Calculated properties

r2SCAN run on hexagonal Ta₃B₂C₂ [P6₃/mmc] finished: formation energy from the elements = -0.69 eV/atom
r2SCAN run on hexagonal WTi₃C₄ [P6₃/mmc] finished: formation energy from the elements = -0.79 eV/atom
r2SCAN run on orthorhombic WV [Cmmm] finished: formation energy from the elements = -0.08 eV/atom
r2SCAN run on triclinic Ru₇AlInPr₁₆Na₇O₄₈ [P1̄] finished: formation energy from the elements = -2.65 eV/atom
r2SCAN run on trigonal Au₅Ti₄C₃ [P3̄m1] finished: formation energy from the elements = -0.62 eV/atom
r2SCAN run on monoclinic Be₂B₂O₅ [C2/c] finished: formation energy from the elements = -2.70 eV/atom
r²SCAN+rVV10 run on triclinic Bi₃₁GdO₁₆Se₃₂ [P1] finished: formation energy from the elements = -0.80 eV/atom
r2SCAN run on tetragonal ZnCu₈Si [I4/mmm] finished: formation energy from the elements = 0.02 eV/atom
r2SCAN run on Ca3N22 [Cmmm] finished: formation energy from the elements = -0.18 eV/atom
r2SCAN run on hexagonal Pd₆Mg₂B [P6̄2m] finished: formation energy from the elements = -0.42 eV/atom
r²SCAN+rVV10 run on tetragonal SnCa₃Te₄ [I4/mmm] finished: formation energy from the elements = -1.50 eV/atom
r2SCAN run on orthorhombic Ir₂La₂CsSi₇ [Cmcm] finished: formation energy from the elements = -0.70 eV/atom
HSE06 run on LiGaO2 [I41/amd] finished: formation energy from the elements = -2.03 eV/atom
r2SCAN run on rhombohedral GaRe₆As₁₃ [R3m] finished: formation energy from the elements = -0.15 eV/atom
r²SCAN+rVV10 run on trigonal TaSn₂F₉ [P3̄m1] finished: formation energy from the elements = -2.97 eV/atom
r2SCAN run on trigonal Tc₃V₂Ti [P3̄m1] finished: formation energy from the elements = -0.49 eV/atom
r2SCAN run on K2Sr2NiAs2S2 [Cmcm] finished: formation energy from the elements = -1.27 eV/atom
r²SCAN+U run on Th2S3-type Ti₂O₃ finished: formation energy from the elements = -3.08 eV/atom [measured: Ti2O3 (R-3c): formation enthalpy -1521 kJ/mol, or -3.153 eV/atom (298 K, Kubaschewski thermochemical tables)]
PBEsol run on orthorhombic Sn₄Pb₃In₂Ni₁₀Ge₁₀ [Amm2] finished: formation energy from the elements = -0.20 eV/atom
PBEsol run on cubic Pd₄BaGe₁₂ [Im3̄] finished: formation energy from the elements = -0.31 eV/atom
r²SCAN+rVV10 run on monoclinic Pd₆B [C2/c] finished: formation energy from the elements = -0.20 eV/atom
r2SCAN run on orthorhombic SnAs₂O₅ [Pbcn] finished: formation energy from the elements = -1.41 eV/atom
r²SCAN+rVV10 run on cubic RaN₂O₆ [Pa3̄] finished: formation energy from the elements = -1.21 eV/atom
r2SCAN run on hexagonal Ta₆TiAgS₁₄ [P6₃/m] finished: formation energy from the elements = -1.18 eV/atom